As measured, GeSb2Te4 (alloy, R-3m) has a thermal conductivity of 1.4 W/(m K) (in the basal plane, 300 K, less the electrons' part, total conductivity less Wiedemann-Franz electronic part). Within r²SCAN+rVV10, GST124 (space group No. 160) (temperature: 300 K) is found to have a lattice thermal conductivity of 1.3 W/m-K, an isotope-pure lattice thermal conductivity (LTC) of 1.4 W/m-K, a lattice thermal conductivity at a crystallite size of 100 nm of 1.1 W/m-K, a phononic thermal diffusivity of 1.0 mm²/s, an isochoric volumetric heat capacity of 1.30 MJ/(m³ K) and a heat-capacity-weighted anharmonic phonon linewidth as a percentage of frequency of 2.8.
Mo3Te4 (space group R-3) (at 600 K) was studied in r2SCAN meta-GGA (remark: metallic, and in good metals electrons carry most of the heat; the lattice part leaves out scattering by electrons, so may be too high), where its lattice thermal conductivity κ<sub>L</sub> in the a direction equals 2.4 W/m-K, its phonon thermal conductivity along b equals 2.4 W/m-K and its κ<sub>ph</sub> ∥ c equals 2.3 W/m-K.
P<sub>3</sub>Ru (space group No. 2) (temperature: 300 K) was studied in r2SCAN meta-GGA, where its lattice thermal conductivity κ<sub>L</sub> in the a direction equals 35 W/m-K, its phonon thermal conductivity along b equals 33 W/m-K and its κ<sub>ph</sub> ∥ c equals 30 W/m-K.
strontium cobalt vanadate (space group No. 110) (temperature: 300 K) was studied in r²SCAN+U, where its lattice thermal conductivity equals 1.7 W/m-K, its isotope-pure lattice thermal conductivity (LTC) equals 1.7 W/m-K, its lattice thermal conductivity at a crystallite size of 100 nm equals 1.5 W/m-K, its phononic thermal diffusivity equals 0.66 mm²/s, its isochoric volumetric heat capacity equals 2.57 MJ/(m³ K) and its heat-capacity-weighted anharmonic phonon linewidth as a percentage of frequency equals 3.2.
Within r2SCAN meta-GGA, BiMg<sub>2</sub>O<sub>6</sub>Sc (space group No. 146) (temperature: 300 K) is found to have a lattice thermal conductivity κ<sub>L</sub> in the a direction of 9.3 W/m-K, a phonon thermal conductivity along b of 9.3 W/m-K and a κ<sub>ph</sub> ∥ c of 9.6 W/m-K.
Within r²SCAN+rVV10, Ba3Sr3As4P2 (space group P-62m) (at 300 K) is found to have a lattice thermal conductivity of 2.7 W/m-K, an isotope-pure lattice thermal conductivity (LTC) of 2.7 W/m-K, a lattice thermal conductivity at a crystallite size of 100 nm of 1.9 W/m-K, a phononic thermal diffusivity of 2.2 mm²/s, an isochoric volumetric heat capacity of 1.23 MJ/(m³ K) and a heat-capacity-weighted anharmonic phonon linewidth as a percentage of frequency of 1.8.
SrLu2O4 (space group Pnma) (at 300 K) was studied in r2SCAN meta-GGA, where its lattice thermal conductivity κ<sub>L</sub> in the a direction equals 4.2 W/m-K, its phonon thermal conductivity along b equals 10 W/m-K and its κ<sub>ph</sub> ∥ c equals 3.9 W/m-K.
Within r2SCAN meta-GGA, O<sub>2</sub>RbTm (space group No. 166) (temperature: 300 K) is found to have a lattice thermal conductivity of 9.3 W/m-K, an isotope-pure lattice thermal conductivity (LTC) of 9.3 W/m-K, a lattice thermal conductivity at a crystallite size of 100 nm of 6.9 W/m-K, a phononic thermal diffusivity of 4.2 mm²/s, an isochoric volumetric heat capacity of 2.20 MJ/(m³ K) and a heat-capacity-weighted anharmonic phonon linewidth as a percentage of frequency of 1.7.
spinel MgS<sub>4</sub>Y<sub>2</sub> (temperature: 300 K) was studied in r2SCAN meta-GGA, where its lattice thermal conductivity equals 8.6 W/m-K, its isotope-pure lattice thermal conductivity (LTC) equals 8.7 W/m-K, its lattice thermal conductivity at a crystallite size of 100 nm equals 4.2 W/m-K, its phononic thermal diffusivity equals 5.6 mm²/s, its isochoric volumetric heat capacity equals 1.53 MJ/(m³ K) and its heat-capacity-weighted anharmonic phonon linewidth as a percentage of frequency equals 1.1.
BaMg<sub>2</sub>O<sub>7</sub>Si<sub>2</sub> (space group No. 15) (temperature: 600 K) was studied in r2SCAN meta-GGA, where its lattice thermal conductivity κ<sub>L</sub> in the a direction equals 1.1 W/m-K, its phonon thermal conductivity along b equals 1.6 W/m-K and its κ<sub>ph</sub> ∥ c equals 1.5 W/m-K.
Within r2SCAN meta-GGA, K2Ge(IO3)6 (space group R-3) (at 600 K) is found to have a lattice thermal conductivity of 1.1 W/m-K, an isotope-pure lattice thermal conductivity (LTC) of 1.1 W/m-K, a lattice thermal conductivity at a crystallite size of 100 nm of 1.0 W/m-K, a phononic thermal diffusivity of 0.43 mm²/s, an isochoric volumetric heat capacity of 2.52 MJ/(m³ K) and a heat-capacity-weighted anharmonic phonon linewidth as a percentage of frequency of 5.6.
Within r2SCAN meta-GGA, Rb2Cu2TiS4 (space group P42/mcm) (at 600 K) is found to have a lattice thermal conductivity κ<sub>L</sub> in the a direction of 1.1 W/m-K, a phonon thermal conductivity along b of 1.1 W/m-K and a κ<sub>ph</sub> ∥ c of 0.67 W/m-K.